Relaxed structures from a DFT study of interstitial Mn in GeO2 (P42/mnm)

They can include metastable forms and reference structures, such as a clean host or a free molecule. Learned potentials proposed many of the starting structures, and made any amorphous part.

A periodic cell (Ge32MnO64, charge +2, net moment 3 μB), relaxed in HSE06 with forces of up to 0.13 eV/Å left:
97
Lattice="0 8.8233 -5.7402 8.8233 0 -5.7402 -8.8233 0 -5.7402" pbc="T T T"
O 0.91 7.918 -15.733
O 1.342 5.734 -14.31
O -1.333 7.461 -14.349
Ge 0.034 8.817 -14.322
Ge 4.389 8.81 -14.341
O 0.854 3.634 -12.92
O -0.877 5.268 -12.907
Ge -2.182 6.616 -12.903
Ge 2.221 6.617 -12.896
O -3.537 7.987 -12.914
O 0.878 7.98 -12.902
O 5.274 7.972 -12.916
O 1.273 1.668 -11.474
O -1.343 3.041 -11.474
O 3.12 3.127 -11.474
Ge -4.396 4.391 -11.474
Ge -0.025 4.442 -11.474
Ge 4.449 4.444 -11.474
O -3.074 5.784 -11.474
O 1.348 5.779 -11.474
O 5.758 5.771 -11.474
O -5.741 7.353 -11.474
O -1.349 7.486 -11.474
O 3.081 7.465 -11.474
Mn -6.868 8.812 -11.475
Ge 4.407 8.813 -11.474
Ge 8.482 8.815 -11.475
Ge 2.221 6.617 -10.052
O -0.896 0.837 -10.003
Ge -2.244 2.226 -10.035
Ge 2.213 2.393 -10.01
O -3.544 3.564 -10.042
O 0.854 3.633 -10.028
O 5.303 3.575 -10.037
O -5.258 5.222 -10.035
O -0.878 5.268 -10.041
O 3.572 5.266 -10.033
Ge -6.615 6.46 -9.986
Ge -2.182 6.616 -10.046
Ge 6.586 6.59 -10.007
O -3.537 7.987 -10.034
O 0.878 7.979 -10.047
O 5.274 7.972 -10.032
O -3.099 1.369 -8.584
O 1.359 1.387 -8.638
O 5.726 1.369 -8.623
O -5.722 3.068 -8.62
O -1.344 3.052 -8.621
O 3.1 3.069 -8.587
O 7.479 3.052 -8.587
Ge -4.378 4.414 -8.593
Ge -0.029 4.419 -8.597
Ge 4.445 4.414 -8.615
Ge 8.794 4.42 -8.612
O 1.343 5.733 -8.639
O -3.069 5.771 -8.627
O 5.754 5.771 -8.581
O -5.744 7.43 -8.613
O 3.079 7.43 -8.595
O -1.334 7.461 -8.6
Ge 0.034 8.817 -8.626
Ge 4.388 8.809 -8.607
O 3.544 0.84 -7.177
O -0.846 0.855 -7.177
Ge -2.176 2.224 -7.186
Ge 2.199 2.198 -7.165
Ge 6.58 2.226 -7.173
Ge -6.61 2.394 -7.198
O -3.52 3.575 -7.17
O 0.856 3.56 -7.179
O 5.279 3.564 -7.166
O 3.566 5.222 -7.173
O -5.252 5.266 -7.176
O -0.871 5.26 -7.168
Ge 2.208 6.46 -7.222
Ge -2.238 6.59 -7.201
O 0.907 7.916 -7.217
O -5.35 0.805 -7.084
Ge -4.21 0.044 -5.734
Ge 0.009 0.007 -5.734
O 5.77 1.336 -5.734
O -3.024 1.392 -5.734
O 1.346 1.357 -5.734
O 3.07 3.043 -5.734
O -1.332 3.053 -5.734
Ge -0.009 4.386 -5.734
O 1.34 5.72 -5.734
O -1.395 7.415 -5.734
O -5.347 0.806 -4.382
O 3.544 0.84 -4.29
O -0.846 0.854 -4.292
Ge -2.176 2.224 -4.282
Ge 2.199 2.198 -4.302
O 0.856 3.56 -4.289
O -0.871 5.26 -4.301
O 1.359 1.387 -2.83
O -0.896 0.838 -1.466

A periodic cell (Ge32MnO64, charge +4, net moment 3 μB), relaxed in DD-RSH-CAM with forces of up to 0.14 eV/Å left:
97
Lattice="0 8.8233 -5.7402 8.8233 0 -5.7402 -8.8233 0 -5.7402" pbc="T T T"
O 0.97 8.112 -15.965
O -1.301 7.464 -14.381
O 1.315 5.777 -14.343
O 0.817 3.634 -12.912
O -0.865 5.274 -12.918
Ge -2.15 6.601 -12.913
Ge 2.197 6.631 -12.901
O 5.262 7.95 -12.906
O -3.508 7.979 -12.933
O 0.864 8.007 -12.936
O 1.282 1.526 -11.474
O -1.367 3.047 -11.474
O 3.052 3.103 -11.474
Ge -4.361 4.368 -11.474
Ge -0.055 4.459 -11.474
Ge 4.421 4.456 -11.474
O -3.048 5.779 -11.474
O 1.327 5.795 -11.474
O 5.75 5.759 -11.474
O -5.695 7.299 -11.474
O -1.349 7.494 -11.474
O 3.051 7.472 -11.474
Ge 4.392 8.807 -11.474
Ge 8.447 8.793 -11.474
O -0.907 0.848 -10.015
Ge -2.266 2.226 -10.036
Ge 2.152 2.434 -10
O -3.551 3.552 -10.03
O 0.817 3.634 -10.036
O 5.272 3.572 -10.05
O -5.233 5.193 -10.036
O -0.865 5.274 -10.031
O 3.55 5.265 -10.026
Ge -6.568 6.394 -10.002
Ge -2.15 6.601 -10.036
Ge 2.196 6.631 -10.047
Ge 6.584 6.57 -10.016
O 5.262 7.95 -10.041
O -3.508 7.979 -10.015
O 0.864 8.007 -10.012
Ge -0.006 0.063 -8.574
O -3.115 1.362 -8.567
O 1.358 1.394 -8.648
O 5.709 1.362 -8.641
O -5.73 3.05 -8.606
O -1.36 3.054 -8.624
O 3.093 3.051 -8.602
O 7.463 3.054 -8.584
Ge -4.373 4.405 -8.581
Ge -0.043 4.421 -8.581
Ge 4.45 4.406 -8.627
Ge 8.78 4.421 -8.627
O -3.056 5.772 -8.624
O 1.315 5.777 -8.605
O 5.767 5.772 -8.584
O -5.774 7.432 -8.647
O 3.049 7.432 -8.561
O -1.301 7.465 -8.567
Ge -4.41 8.763 -8.575
Ge 4.413 8.763 -8.633
O 3.543 0.82 -7.196
O -0.855 0.877 -7.166
Ge 2.211 2.195 -7.162
Ge 6.557 2.226 -7.171
Ge -2.177 2.257 -7.192
Ge -6.671 2.433 -7.208
O -3.551 3.572 -7.158
O 0.857 3.562 -7.182
O 5.272 3.552 -7.177
O 3.59 5.193 -7.172
O -5.273 5.265 -7.182
O -0.865 5.255 -7.158
Ge 2.256 6.394 -7.206
Ge -2.24 6.57 -7.192
O -5.387 0.715 -6.984
O 0.97 8.113 -6.983
Mn -6.618 -0.001 -5.734
Ge -4.041 0.033 -5.734
Ge 0.015 0.02 -5.734
O 5.756 1.332 -5.734
O -3.005 1.429 -5.734
O 1.357 1.355 -5.734
O 3.079 3.031 -5.734
O -1.343 3.068 -5.734
Ge -0.014 4.371 -5.734
O 1.354 5.723 -5.734
O -1.412 7.397 -5.734
O -5.386 0.715 -4.485
O 3.543 0.819 -4.272
O -0.855 0.877 -4.302
Ge 2.211 2.195 -4.306
Ge -2.177 2.257 -4.277
O 0.857 3.562 -4.286
O -0.865 5.255 -4.31
Ge -0.006 0.063 -2.894
O 1.357 1.394 -2.821
O -0.908 0.848 -1.453

A periodic cell (Ge32MnO64, charge +3, net moment 4 μB), relaxed in DD-RSH-CAM with forces of up to 0.18 eV/Å left:
97
Lattice="0 8.8233 -5.7402 8.8233 0 -5.7402 -8.8233 0 -5.7402" pbc="T T T"
O 0.857 8.054 -15.894
O -1.331 7.46 -14.372
O 1.322 5.762 -14.339
O 0.826 3.631 -12.912
O -0.862 5.277 -12.915
Ge -2.161 6.604 -12.909
Ge 2.202 6.633 -12.904
O -3.501 7.969 -12.919
O 0.864 7.993 -12.933
O 5.242 7.957 -12.923
O 1.308 1.545 -11.474
O -1.368 3.058 -11.474
O 3.068 3.113 -11.474
Ge -4.371 4.37 -11.474
Ge 4.425 4.446 -11.474
Ge -0.045 4.457 -11.474
O -3.047 5.768 -11.474
O 1.338 5.789 -11.474
O 5.737 5.755 -11.474
O -5.721 7.281 -11.474
O 7.362 7.402 -11.474
O -1.344 7.489 -11.474
O 3.052 7.475 -11.474
Ge 4.392 8.812 -11.474
Ge 8.442 8.763 -11.474
O -0.914 0.858 -10.029
Ge -2.255 2.222 -10.04
Ge 2.168 2.422 -10.002
O -3.554 3.549 -10.034
O 0.826 3.631 -10.036
O 5.279 3.566 -10.047
O -5.242 5.195 -10.036
O -0.862 5.278 -10.033
O 3.555 5.268 -10.026
Ge -6.583 6.406 -10.005
Ge -2.161 6.604 -10.039
Ge 2.202 6.633 -10.045
Ge 6.562 6.574 -10.009
O -3.501 7.969 -10.029
O 0.863 7.993 -10.016
O 5.242 7.956 -10.025
O 1.37 1.386 -8.654
O -5.786 7.439 -8.653
Ge 0.007 0.022 -8.606
O -3.085 1.367 -8.577
O 5.739 1.367 -8.631
O -5.737 3.066 -8.61
O -1.352 3.066 -8.628
O 3.087 3.066 -8.598
O 7.471 3.066 -8.581
Ge -4.377 4.402 -8.585
Ge -0.039 4.425 -8.585
Ge 4.447 4.402 -8.624
Ge 8.784 4.424 -8.624
O -3.065 5.76 -8.627
O 1.322 5.762 -8.609
O 5.759 5.76 -8.58
O 3.036 7.439 -8.555
O -1.331 7.46 -8.577
Ge -4.423 8.805 -8.607
Ge 4.4 8.804 -8.602
O 3.544 0.834 -7.192
O -0.835 0.87 -7.183
Ge 2.205 2.193 -7.165
Ge 6.568 2.223 -7.167
Ge -2.155 2.252 -7.198
Ge -6.655 2.422 -7.205
O 5.269 3.549 -7.175
O -3.545 3.566 -7.161
O 0.852 3.559 -7.182
O 3.582 5.195 -7.172
O -5.268 5.267 -7.183
O -0.871 5.261 -7.162
Ge 2.24 6.406 -7.203
Ge -2.262 6.574 -7.199
O -5.274 0.773 -7.054
O 0.857 8.054 -7.053
Mn -6.619 0 -5.734
Ge 0.016 0.014 -5.735
Ge -4.036 0.063 -5.734
O 5.75 1.337 -5.734
O -2.956 1.424 -5.734
O 1.356 1.352 -5.734
O 3.068 3.036 -5.734
O -1.33 3.072 -5.734
Ge -0.018 4.38 -5.734
O 1.338 5.713 -5.734
O -5.273 0.773 -4.415
O 3.544 0.834 -4.275
O -0.835 0.87 -4.286
Ge 2.205 2.194 -4.303
Ge -2.155 2.252 -4.27
O 0.852 3.559 -4.286
O -0.872 5.26 -4.307
Ge 0.007 0.022 -2.862
O 1.37 1.386 -2.815
O -0.915 0.858 -1.439

A periodic cell (Ge32MnO64, charge +1, net moment 4 μB), relaxed in DD-RSH-CAM with forces of up to 0.16 eV/Å left:
97
Lattice="0 8.8233 -5.7402 8.8233 0 -5.7402 -8.8233 0 -5.7402" pbc="T T T"
O 0.922 7.847 -15.586
O -1.362 7.453 -14.341
Ge 0.043 8.79 -14.309
O 0.846 3.628 -12.927
O -0.876 5.268 -12.903
Ge -2.198 6.622 -12.9
Ge 2.222 6.61 -12.893
O -3.542 7.992 -12.915
O 0.87 7.97 -12.876
O 5.265 7.982 -12.917
O 1.348 1.739 -11.474
O -1.356 3.034 -11.474
O 3.152 3.145 -11.474
Ge -0.013 4.43 -11.474
O -3.078 5.78 -11.474
O 1.361 5.769 -11.474
O 5.753 5.754 -11.474
O -5.701 7.374 -11.474
O 7.342 7.424 -11.474
O -1.359 7.476 -11.474
O 3.077 7.46 -11.474
Mn -7.164 8.716 -11.473
Ge 4.394 8.813 -11.474
Ge 2.222 6.61 -10.056
O 0.87 7.97 -10.072
Ge -2.27 2.266 -10.008
Ge 2.234 2.366 -10.026
O -3.568 3.574 -10.047
O 0.846 3.628 -10.022
O 5.298 3.58 -10.033
O -5.262 5.228 -10.029
O -0.876 5.268 -10.045
O 3.583 5.269 -10.038
Ge -6.604 6.494 -9.968
Ge -2.198 6.622 -10.048
Ge 6.566 6.58 -10.001
O -3.542 7.992 -10.034
O 5.265 7.982 -10.031
O -0.985 0.864 -9.92
O 1.381 5.702 -8.653
Ge 4.389 -0.001 -8.609
O -3.119 1.395 -8.578
O 1.353 1.391 -8.63
O 5.705 1.395 -8.63
O -5.74 3.075 -8.619
O -1.367 3.078 -8.601
O 3.084 3.075 -8.589
O 7.456 3.078 -8.607
Ge -4.396 4.415 -8.586
Ge -0.02 4.426 -8.602
Ge 4.427 4.415 -8.622
Ge 8.803 4.426 -8.606
O -7.443 5.702 -8.554
O -3.075 5.761 -8.629
O 5.749 5.761 -8.579
O -5.716 7.418 -8.584
O 3.107 7.418 -8.624
O -1.362 7.453 -8.608
Ge 0.044 8.79 -8.639
O 0.922 7.847 -7.362
O -0.845 0.845 -7.172
O 3.548 0.85 -7.171
Ge -2.191 2.214 -7.173
Ge 2.187 2.202 -7.169
Ge 6.553 2.266 -7.2
Ge -6.589 2.366 -7.183
O -3.525 3.579 -7.175
O 0.846 3.569 -7.173
O 5.256 3.574 -7.161
O 3.562 5.228 -7.179
O -5.241 5.269 -7.17
O -0.862 5.274 -7.166
Ge 2.22 6.495 -7.239
Ge -2.257 6.58 -7.207
O -5.319 0.824 -7.121
Ge -4.298 0.02 -5.735
Ge 0.002 0.003 -5.734
Ge 8.212 0.119 -5.734
O 5.795 1.33 -5.734
O -3.039 1.374 -5.734
O 1.346 1.365 -5.734
O -1.344 3.055 -5.734
O 3.054 3.052 -5.734
Ge -4.372 4.435 -5.734
Ge -0.004 4.407 -5.734
Ge 4.401 4.412 -5.734
O 1.362 5.748 -5.734
O -5.319 0.823 -4.348
O -0.845 0.845 -4.296
O 3.548 0.85 -4.298
Ge -2.191 2.214 -4.295
Ge 2.187 2.202 -4.299
O 0.846 3.569 -4.295
O -0.862 5.274 -4.302
Ge 4.388 -0.001 -2.859
O 1.353 1.391 -2.838
O -0.985 0.864 -1.548

A periodic cell (Ge32MnO64, charge +5), relaxed in DD-RSH-CAM with forces of up to 0.10 eV/Å left:
97
Lattice="0 8.8233 -5.7402 8.8233 0 -5.7402 -8.8233 0 -5.7402" pbc="T T T"
O 1.042 8.102 -15.944
O -1.3 7.423 -14.375
O 1.317 5.794 -14.335
Ge 4.429 8.765 -14.291
Ge -2.176 6.453 -12.997
O -3.502 7.916 -12.982
O 0.816 3.626 -12.917
O -0.846 5.262 -12.908
Ge 2.208 6.626 -12.898
O 0.846 8.008 -12.913
O 5.281 7.958 -12.896
O 1.285 1.462 -11.475
O -1.356 3.039 -11.474
O 3.023 3.09 -11.474
Ge -0.029 4.43 -11.474
Ge 4.398 4.455 -11.474
O -3.042 5.758 -11.474
O 1.322 5.796 -11.474
O 5.755 5.765 -11.474
O -5.705 7.321 -11.474
O 3.05 7.478 -11.474
O -1.5 7.574 -11.474
Ge -2.991 8.596 -11.474
Ge 4.401 8.814 -11.473
Ge 8.6 8.784 -11.474
O 5.252 3.572 -10.054
Ge 2.208 6.626 -10.05
O 5.28 7.958 -10.05
O -0.892 0.818 -10.019
Ge -2.255 2.211 -10.043
Ge 2.119 2.408 -9.993
O -3.555 3.557 -10.028
O 0.815 3.627 -10.032
O -5.25 5.22 -10.035
O -0.846 5.262 -10.041
O 3.537 5.261 -10.031
Ge -6.601 6.458 -10.006
Ge -2.176 6.452 -9.951
Ge 6.607 6.586 -10.048
O -3.502 7.916 -9.966
O 0.845 8.008 -10.035
Ge 4.427 8.766 -8.655
Ge -0.014 0.048 -8.578
O -3.117 1.361 -8.552
O 1.315 1.411 -8.606
O -5.744 3.049 -8.601
O 3.079 3.049 -8.608
O -1.352 3.058 -8.632
O 7.471 3.058 -8.576
Ge -4.413 4.396 -8.587
Ge -0.013 4.423 -8.569
Ge 4.411 4.396 -8.621
O -3.067 5.729 -8.569
O 5.756 5.729 -8.639
O 1.316 5.794 -8.613
O -1.3 7.423 -8.573
O -5.753 7.452 -8.632
O 3.069 7.452 -8.576
O 3.548 0.83 -7.192
Ge 2.226 2.217 -7.171
Ge 6.569 2.211 -7.165
Ge -2.188 2.326 -7.202
Ge -6.703 2.407 -7.215
O -3.572 3.572 -7.153
O 0.867 3.57 -7.176
O 5.269 3.557 -7.18
O -0.86 5.247 -7.16
O 3.574 5.219 -7.173
O -5.286 5.261 -7.177
Ge 2.222 6.457 -7.202
Ge -2.216 6.585 -7.159
O -5.537 0.767 -7.05
O -0.911 0.846 -7.135
O 1.041 8.103 -7.003
Mn -6.324 0.102 -5.733
Ge 0.124 0.103 -5.734
O 5.753 1.34 -5.734
O 1.378 1.395 -5.734
O -3.078 1.465 -5.734
O 3.082 3.038 -5.734
O -1.341 3.079 -5.734
Ge 0.007 4.395 -5.734
Ge 4.425 4.362 -5.734
O 1.349 5.734 -5.734
O -1.357 7.413 -5.734
O -5.537 0.765 -4.42
O -0.911 0.846 -4.334
O 3.547 0.831 -4.276
Ge 2.226 2.217 -4.298
Ge -2.188 2.327 -4.266
O 0.867 3.57 -4.292
O -0.86 5.247 -4.308
Ge -0.015 0.048 -2.891
O -3.117 1.36 -2.915
O 1.313 1.411 -2.863
Ge -0.013 4.423 -2.899
O -0.892 0.818 -1.449

A periodic cell (Ge32MnO64, charge +5, net moment 2 μB), relaxed in DD-RSH-CAM with forces of up to 0.18 eV/Å left:
97
Lattice="0 8.8233 -5.7402 8.8233 0 -5.7402 -8.8233 0 -5.7402" pbc="T T T"
O 1.024 8.113 -15.961
O 1.333 5.804 -14.351
O -1.296 7.427 -14.372
Ge 4.477 8.755 -14.245
Ge -2.172 6.459 -12.993
O -3.507 7.91 -12.984
O 0.847 3.625 -12.927
O -0.834 5.266 -12.91
Ge 2.212 6.631 -12.906
O 5.293 7.944 -12.863
O 0.847 8.007 -12.916
O 1.272 1.486 -11.485
O -1.346 3.04 -11.473
O 3.041 3.084 -11.466
Ge -0.016 4.427 -11.489
Ge 4.4 4.458 -11.471
O -3.032 5.755 -11.473
O 1.33 5.796 -11.478
O 5.754 5.765 -11.463
O -5.704 7.276 -11.501
O 3.047 7.478 -11.472
O -1.51 7.586 -11.474
Ge -3.03 8.581 -11.474
Ge 8.53 8.809 -11.464
Ge 4.4 8.814 -11.431
O 5.26 3.563 -10.052
O -0.899 0.832 -10.002
Ge -2.261 2.218 -10.034
Ge 2.112 2.441 -10.006
O -3.546 3.56 -10.024
O 0.808 3.633 -10.032
O -5.233 5.217 -10.04
O -0.839 5.266 -10.045
O 3.541 5.255 -10.029
Ge -6.574 6.445 -10.028
Ge 2.206 6.625 -10.047
Ge 6.586 6.595 -10.031
O -3.503 7.914 -9.951
O 0.837 8.005 -10.044
O 5.253 7.974 -10.004
Ge -2.164 6.457 -9.949
Ge -0.014 0.041 -8.576
O 1.357 1.386 -8.632
O -5.748 3.073 -8.622
O -1.355 3.067 -8.629
O 3.08 3.054 -8.61
O 7.476 3.057 -8.573
Ge -4.41 4.397 -8.585
Ge -0.021 4.424 -8.567
Ge 4.425 4.384 -8.626
O -3.061 5.729 -8.57
O 5.763 5.72 -8.629
O 1.313 5.778 -8.608
O -1.295 7.431 -8.566
O 3.046 7.431 -8.569
O -5.749 7.483 -8.648
Ge 4.351 8.822 -8.587
O -3.114 1.378 -8.545
O 3.568 0.83 -7.171
Ge 2.239 2.216 -7.175
Ge 6.576 2.218 -7.157
Ge -2.194 2.321 -7.202
Ge -6.651 2.372 -7.232
O 5.279 3.546 -7.18
O 0.862 3.56 -7.183
O -0.868 5.249 -7.158
O 3.593 5.186 -7.178
O -5.282 5.269 -7.179
Ge 2.258 6.4 -7.206
Ge -2.212 6.573 -7.155
O -5.497 0.814 -7.118
O -0.894 0.858 -7.143
O -3.574 3.574 -7.148
O 1.02 8.12 -7.005
Mn -6.504 0.014 -5.831
Ge 0.117 0.106 -5.739
O 5.764 1.336 -5.721
O 1.379 1.393 -5.748
O -3.074 1.453 -5.715
O 3.086 3.042 -5.738
O -1.345 3.079 -5.739
Ge 0.002 4.394 -5.733
Ge 4.443 4.352 -5.732
O 1.345 5.715 -5.745
O -1.37 7.413 -5.722
O -5.527 0.787 -4.377
O 3.528 0.846 -4.272
O -0.908 0.857 -4.336
Ge 2.215 2.222 -4.307
Ge -2.173 2.323 -4.264
O 0.866 3.57 -4.302
O -0.862 5.247 -4.303
Ge -0.013 0.064 -2.907
O -3.106 1.357 -2.904
O 1.294 1.423 -2.882
Ge 0.002 4.421 -2.9
O -0.906 0.821 -1.453

A periodic cell (Ge32MnO64, charge +5, net moment 4 μB), relaxed in DD-RSH-CAM with forces of up to 0.19 eV/Å left:
97
Lattice="0 8.8233 -5.7402 8.8233 0 -5.7402 -8.8233 0 -5.7402" pbc="T T T"
O 0.968 8.118 -15.96
O -1.303 7.464 -14.375
O 1.316 5.765 -14.341
O 0.814 3.634 -12.909
O -0.877 5.271 -12.921
Ge -2.176 6.579 -12.926
Ge 2.206 6.622 -12.899
O -3.513 7.97 -12.931
O 0.86 8.012 -12.913
O 5.254 7.959 -12.912
O 1.284 1.528 -11.474
O -1.373 3.049 -11.474
O 3.051 3.111 -11.474
Ge -4.345 4.379 -11.474
Ge -0.067 4.461 -11.474
Ge 4.429 4.464 -11.474
O -3.061 5.765 -11.474
O 1.323 5.8 -11.474
O 5.763 5.768 -11.474
O -5.706 7.293 -11.474
O 7.415 7.409 -11.474
O -1.391 7.455 -11.474
O 3.047 7.481 -11.474
Ge -0.108 8.721 -11.474
Mn -6.622 8.819 -11.474
Ge 4.405 8.802 -11.474
Ge 8.451 8.802 -11.474
O 5.283 3.581 -10.056
O -0.904 0.85 -10.011
Ge -2.266 2.222 -10.036
Ge 2.145 2.435 -10.02
O -3.556 3.549 -10.025
O 0.813 3.634 -10.039
O -5.237 5.186 -10.033
O -0.877 5.271 -10.027
O 3.56 5.273 -10.032
Ge -6.569 6.391 -9.996
Ge -2.176 6.579 -10.022
Ge 2.206 6.622 -10.049
Ge 6.594 6.582 -10.02
O -3.512 7.97 -10.017
O 0.861 8.012 -10.035
O 5.254 7.959 -10.036
Ge 0.004 0.067 -8.573
O -3.122 1.361 -8.565
O 1.373 1.409 -8.646
O 5.702 1.361 -8.643
O -1.357 3.048 -8.621
O 7.466 3.048 -8.587
O -5.709 3.074 -8.564
O 3.114 3.074 -8.644
Ge -4.357 4.422 -8.571
Ge -0.046 4.415 -8.585
Ge 4.467 4.422 -8.637
Ge 8.778 4.416 -8.623
O -3.055 5.773 -8.613
O 1.316 5.765 -8.607
O 5.769 5.773 -8.595
O -5.781 7.436 -8.644
O 3.042 7.436 -8.564
O -1.303 7.464 -8.573
Ge -4.419 8.764 -8.582
Ge 4.404 8.764 -8.626
O 3.518 0.834 -7.182
O -0.845 0.873 -7.15
Ge 6.557 2.222 -7.172
Ge -2.183 2.263 -7.189
Ge 2.288 2.265 -7.237
Ge -6.678 2.435 -7.188
O 0.872 3.53 -7.168
O 5.268 3.549 -7.183
O -3.54 3.581 -7.152
O -0.856 5.248 -7.16
O 3.587 5.186 -7.175
O -5.264 5.273 -7.177
Ge 2.255 6.39 -7.212
Ge -2.23 6.582 -7.188
O -5.386 0.71 -6.982
O 0.967 8.118 -6.988
Ge -4.042 0.032 -5.734
O 1.338 1.336 -5.734
O 5.751 1.329 -5.734
O -2.998 1.421 -5.734
O 3.072 3.021 -5.734
O -1.333 3.065 -5.734
Ge -0.015 4.381 -5.734
O 1.359 5.711 -5.734
O -5.385 0.709 -4.487
O 3.518 0.835 -4.286
O -0.846 0.873 -4.318
Ge -2.183 2.262 -4.279
O 0.871 3.531 -4.3
O -0.856 5.249 -4.308
Ge 2.286 2.266 -4.231
Ge 0.003 0.068 -2.895
O 1.373 1.409 -2.822
O -0.904 0.851 -1.457

A periodic cell (Ge32MnO64, charge +2, net moment 3 μB), relaxed in DD-RSH-CAM with forces of up to 0.17 eV/Å left:
97
Lattice="0 8.8233 -5.7402 8.8233 0 -5.7402 -8.8233 0 -5.7402" pbc="T T T"
O 0.916 7.918 -15.715
O 1.349 5.728 -14.309
O -1.342 7.456 -14.347
Ge 0.037 8.815 -14.323
Ge 4.39 8.804 -14.343
O 0.846 3.635 -12.918
O -0.872 5.27 -12.906
Ge -2.18 6.615 -12.901
Ge 2.224 6.617 -12.898
O -3.541 7.987 -12.91
O 0.874 7.98 -12.901
O 5.267 7.969 -12.917
O 1.32 1.679 -11.474
O -1.353 3.044 -11.474
O 3.124 3.146 -11.474
Ge -4.397 4.39 -11.474
Ge -0.028 4.447 -11.474
Ge 4.452 4.445 -11.474
O -3.067 5.78 -11.474
O 1.356 5.78 -11.474
O 5.763 5.766 -11.474
O -5.777 7.344 -11.474
O 7.409 7.406 -11.474
O -1.352 7.483 -11.474
O 3.073 7.466 -11.474
Mn -6.87 8.817 -11.474
Ge 4.405 8.811 -11.474
Ge 8.448 8.809 -11.475
Ge 2.223 6.617 -10.05
O -0.899 0.837 -9.996
Ge -2.249 2.227 -10.034
Ge 2.211 2.412 -10.014
O -3.553 3.562 -10.041
O 0.845 3.635 -10.03
O 5.3 3.575 -10.035
O -5.256 5.22 -10.038
O -0.872 5.27 -10.042
O 3.582 5.27 -10.031
Ge -6.617 6.455 -9.986
Ge -2.18 6.615 -10.047
Ge 6.581 6.585 -10.005
O -3.54 7.987 -10.038
O 0.874 7.98 -10.047
O 5.267 7.969 -10.032
O -3.093 1.37 -8.581
O 1.368 1.394 -8.64
O 5.73 1.37 -8.627
O -5.729 3.073 -8.619
O -1.349 3.054 -8.624
O 3.094 3.074 -8.589
O 7.474 3.055 -8.584
Ge -4.379 4.416 -8.593
Ge -0.029 4.42 -8.597
Ge 4.444 4.416 -8.615
Ge 8.794 4.42 -8.61
O 1.349 5.727 -8.639
O -3.066 5.77 -8.629
O 5.758 5.77 -8.579
O -5.746 7.425 -8.612
O 3.078 7.425 -8.596
O -1.342 7.456 -8.601
Ge 0.037 8.814 -8.626
Ge 4.39 8.804 -8.606
O 3.55 0.839 -7.18
O -0.838 0.854 -7.176
Ge -2.17 2.229 -7.19
Ge 2.198 2.198 -7.165
Ge 6.575 2.228 -7.174
Ge -6.612 2.411 -7.194
O -3.524 3.575 -7.173
O 0.847 3.559 -7.181
O 5.271 3.562 -7.167
O 3.568 5.22 -7.171
O -5.242 5.27 -7.177
O -0.869 5.257 -7.171
Ge 2.206 6.454 -7.222
Ge -2.243 6.585 -7.203
O 0.914 7.918 -7.234
O -5.339 0.793 -7.078
Ge 0.012 0.007 -5.734
Ge -4.189 0.06 -5.734
O 5.771 1.339 -5.734
O -3.007 1.398 -5.734
O 1.352 1.356 -5.734
O 3.064 3.043 -5.734
O -1.335 3.054 -5.734
Ge -0.011 4.386 -5.734
O 1.336 5.712 -5.734
O -5.338 0.793 -4.389
O 3.55 0.839 -4.288
O -0.838 0.854 -4.292
Ge -2.17 2.229 -4.278
Ge 2.198 2.197 -4.303
O 0.848 3.559 -4.287
O -0.869 5.257 -4.297
O 1.368 1.394 -2.828
O -0.899 0.837 -1.472

A periodic cell (Ge32MnO64, charge +2, net moment 5 μB), relaxed in DD-RSH-CAM with forces of up to 0.11 eV/Å left:
97
Lattice="0 8.8233 -5.7402 8.8233 0 -5.7402 -8.8233 0 -5.7402" pbc="T T T"
O 0.805 8.008 -15.856
O -1.349 7.456 -14.364
O 1.328 5.772 -14.35
O 0.836 3.662 -12.926
O -0.869 5.282 -12.914
Ge -2.174 6.605 -12.907
Ge 2.205 6.632 -12.91
O -3.492 7.97 -12.918
O 0.863 7.989 -12.929
O 5.237 7.963 -12.924
O 1.242 1.65 -11.474
O -1.359 3.063 -11.474
O 3.08 3.125 -11.474
Ge 4.419 4.44 -11.474
Ge -0.039 4.459 -11.474
O -3.053 5.761 -11.474
O 1.338 5.795 -11.474
O 5.727 5.757 -11.474
O -5.648 7.184 -11.474
O 7.344 7.415 -11.474
O -1.342 7.483 -11.474
O 3.055 7.474 -11.474
Ge 8.48 8.747 -11.474
Ge 4.392 8.819 -11.474
O -0.921 0.851 -10.032
Ge -2.237 2.219 -10.041
Ge 2.151 2.407 -10.021
O -3.547 3.542 -10.035
O 5.284 3.565 -10.046
O 0.836 3.662 -10.022
O -5.251 5.166 -10.025
O -0.869 5.282 -10.035
O 3.554 5.267 -10.023
Ge -6.566 6.424 -10.022
Ge -2.174 6.605 -10.041
Ge 2.205 6.632 -10.039
Ge 6.556 6.579 -10.01
O -3.492 7.97 -10.031
O 0.863 7.99 -10.019
O 5.237 7.963 -10.024
O 1.362 1.381 -8.654
O -5.779 7.446 -8.654
Ge -4.42 0 -8.595
Ge 0 0.008 -8.611
Ge 4.404 0 -8.613
O -3.067 1.368 -8.587
O 5.757 1.368 -8.621
O -5.745 3.056 -8.601
O -1.343 3.069 -8.623
O 3.078 3.056 -8.607
O 7.48 3.069 -8.585
Ge -4.382 4.388 -8.586
Ge -0.034 4.438 -8.583
Ge 4.441 4.388 -8.623
Ge 8.789 4.438 -8.625
O -3.071 5.755 -8.625
O 1.329 5.772 -8.598
O 5.752 5.755 -8.583
O 3.044 7.445 -8.554
O -1.349 7.457 -8.585
O 3.543 0.84 -7.188
O -0.835 0.866 -7.182
Ge -2.154 2.244 -7.198
Ge 2.2 2.194 -7.169
Ge 6.586 2.219 -7.167
Ge -6.672 2.407 -7.187
O 5.276 3.542 -7.173
O -3.539 3.566 -7.161
O 0.851 3.56 -7.182
O 3.573 5.166 -7.184
O -5.269 5.266 -7.185
O -0.88 5.26 -7.16
Ge 2.258 6.424 -7.186
Ge -2.268 6.579 -7.198
O -5.216 0.818 -7.094
O 0.805 8.008 -7.092
Mn -6.613 0.006 -5.734
Ge 0.012 0.009 -5.734
Ge -4.065 0.06 -5.734
O 5.751 1.346 -5.734
O -2.946 1.41 -5.734
O 1.35 1.353 -5.734
O 3.066 3.03 -5.734
O -1.327 3.07 -5.734
Ge -0.014 4.385 -5.734
Ge 4.447 4.367 -5.734
O 1.33 5.709 -5.734
O -5.215 0.818 -4.374
O 3.543 0.84 -4.28
O -0.835 0.865 -4.286
Ge -2.154 2.244 -4.27
Ge 2.201 2.195 -4.299
O 0.851 3.56 -4.286
O -0.88 5.26 -4.308
Ge 0 0.008 -2.857
O 1.361 1.381 -2.814
O -0.921 0.851 -1.437
